Calculated properties

| compound | symmetry | case | method | remark | result | experiment |
|---|---|---|---|---|---|---|
| NaCuC2 | P4/mmm | -1% uniaxial strain along [100] | r2SCAN | - | ΔE vs. the undeformed cell 0.222 meV atom⁻¹; uniaxial stress (+ tensile, − compressive) -0.419 GPa | - |
| cubic F₃KZn | - | - | PET-MAD-S 1.6 (machine-learned potential) | - | average volume per atom 13.2 Å^3/atom | volume = 13.29 Å³/atom (diffraction) |
| Ba₃HfO₉TiZr | P3m1, No. 156 | - | r2SCAN | - | average electron effective mass 0.73 m_e | - |
| La₃S₃Se₂TeTl₃ | Cm, No. 8 | sheared by +5.4% between the [100] and [010] axes | vdW-DF-cx | - | theoretical minimum vertical band gap 1.811 eV | - |
| IrNi₄Zn₅ | P4/mmm, No. 123 | - | MACE-MPA-0 (machine-learned potential) | without LO-TO splitting | ω_max(Γ) 212 1/cm | - |
| beta-Ga₂O₃ | - | -2% uniaxial deformation along [010] | HSE06 | - | theoretical minimum vertical band gap 4.311 eV | unstrained Ga2O3 (β, C2/m): smallest direct gap = 4.9 eV (ARPES) |
| anti-rutile NTi₂ | - | -0.75% uniaxial deformation along [110] | r2SCAN | - | average volume per atom 12.2 Å^3/atom | unstrained NTi2 (P42/mnm): volume = 12.37 Å³/atom (diffraction) |
| CoPt | P4/nmm, No. 129 | - | LDA | - | total magnetic moment per atom 0.97 Bohr magnetons per atom | CoPt (tetragonal, P4/mmm): saturation moment per atom = 1.18 μB (low temperature) |
| O₃SrZr | C2/m, No. 12 | - | MN15-L | - | theoretical energy gap 3.80 eV | - |
| S₂Sn | R3̄m, No. 166 | keeping the ZrS₂ lattice | HSE06 | - | theoretical energy gap 1.92 eV | unstrained S2Sn (P-3m1): band gap = 2.28 eV (single crystal, XPS and inverse photoemission) |
| SrPbCu4O4 | I-4m2 | - | DD-r²SCANH+SOC | - | theoretical energy gap 2.13 eV | - |
| Al₂GaZr | P4/mmm, No. 123 | - | RPA@r²SCAN | - | E_f -0.50 eV/atom | - |
| Ru2CdAl3 | Cmmm | - | SevenNet-l3i5 (machine-learned potential) | doubtful: the cell is unstable against strain in DFT | G_Hill 27.29 GPa; Young's modulus E in the Hill approximation 77.16 GPa; Poisson's ratio (Voigt–Reuss–Hill average) 0.414; longitudinal wave velocity of the polycrystalline aggregate 5.000 km s⁻¹; transverse sound velocity v_t of the polycrystalline aggregate 1.917 km s⁻¹; Debye temperature derived from elastic moduli 264.0 K | - |
| S₂Si | P3₂21, No. 154 | - | r2SCAN | without LO-TO splitting | ω_max(Γ) 544 1/cm | S2Si (bulk chain structure of edge-sharing tetrahedra, Ibam): highest zone-centre phonon = 630 cm⁻¹ (Raman) |
| pyrite-type O₂Ru | - | - | PBEsol | - | E_f -1.07 eV/atom | O2Ru (tetragonal, P42/mnm): formation enthalpy = -305 kJ/mol, or -1.054 eV/atom (298 K) |
| Al₂AsIn₂N₂P | Pmm2, No. 25 | -1% (100) biaxial strain | MACE-MPA-0 (machine-learned potential) | doubtful: it relaxed to a cell whose proportions differ from the given one's by over 8% | ΔE vs. the undeformed cell 1.374 meV atom⁻¹; ⟨σ_∥⟩ (tension positive) -1.256 GPa | - |
| Ag4Cl3Br | I-42m | -1.5% uniaxial strain along [001] | r2SCAN | - | mean electronic dielectric constant ε_∞ 3.639; isotropically averaged refractive index n(λ → ∞) 1.908 | - |
| BaNi3Li2 | P6/mmm | on the lattice of BaNi3Zn2 | PBEsol | - | ab-plane ρ × λ 17.31 10⁻¹⁶ Ω m²; ρλ along the c-axis 46.18 10⁻¹⁶ Ω m² | - |
| Cs3F2Cl | P-3m1 | - | SevenNet-0+D3(BJ) (machine-learned potential) | - | G_Hill 9.70 GPa; Young's modulus E in the Hill approximation 24.85 GPa; elastic constant C11 31.92 GPa; elastic constant C12 12.93 GPa; elastic constant C13 13.04 GPa; elastic constant C33 28.38 GPa | - |
| ordered Sn₂PbSe₀.₅Te₂.₅ | P3m1, No. 156 | - | PBEsol | - | volumetric mass density 7.172 g/cm³; mean nearest-neighbor separation 3.115 Å; unit cell dimension a 4.441 Å; unit cell dimension c 21.77 Å; mean Pb-site bond distance (CN = 6) 3.177 Å | - |
| AgCd | I4₁/amd, No. 141 | - | r²SCAN+SOC | doubtful | average band velocity magnitude at E_F 13.41 10⁵ m/s | - |
| AlNi₂SbZr₂ | I4̄2d, No. 122 | - | LDA | doubtful: it includes the strain energy of another functional's geometry | E_f -0.74 eV/atom | - |
| Ga4P3N | R3m | - | r2SCAN | - | E_f -0.36 eV/atom | - |
| La₂Rh | R3̄m, No. 166 | -0.8% (0001) biaxial strain | HSE06 | without LO-TO splitting | ω_max(Γ) 130 1/cm | - |